First-principles data

La2AgCuSi2 (space group P-6m2), (11-20) surface, 6.4 Å film
functional: DFT-PBEsol
nearest-neighbor distance averaged over all atoms: 2.609 Å
z_max − z_min of the slab's atomic positions: 4.602 Å
min. internuclear distance: 2.327 Å

TlGaTe2 (thallium gallium telluride) (space group I4/mcm, no. 140)
functional: DFT-PBEsol
volume: 29 Å³ per atom
measured: volume 30.48 Å³/atom (diffraction)

ordered In0.5Ga0.5P (space group P3m1, no. 156), (11-20) surface, 8.0-Å-thick slab
functional: r²SCAN+D3(BJ)
ionization potential (IP): 5.6 eV

LiBeAs (space group P4/nmm), (100) surface, 9.4 Å film
functional: HSE06@PBE
theoretical Eg^dir: 2.043 eV

AgBr4Cu3 (space group P-43m, no. 215)
functional: DFT-PBE
ρ: 5.078 g/cm^3
nearest-neighbor distance averaged over all atoms: 2.519 Å
lattice parameter a: 5.869 Å
average distance d_avg from Ag to the 4 nearest atoms: 2.699 Å
average distance d_avg from Cu to the 4 nearest atoms: 2.493 Å

brookite TiO2 (space group Pbca), (010) surface, 13.8 Å film
functional: DFT-PBEsol
ionization potential (IP): 7.8 eV
measured: TiO2 (phase not stated): ionisation energy 7.3 eV

Bi3SbSe6, sheet
functional: DFT-PBEsol
nearest-neighbor distance averaged over all atoms: 2.845 Å
z_max − z_min of the atomic positions: 6.966 Å
lattice parameter a: 4.082 Å
b-axis lattice constant: 7.080 Å
average distance d_avg from Se to the 3 nearest atoms: 2.891 Å

FeCl2 (space group R-3m)
functional: PW91
net spin moment: 1.3 Bohr magnetons per atom
measured: saturation moment per atom 1.467 μB (single crystal, in a saturating field, 4.2 K, saturation magnetisation above the metamagnetic transition)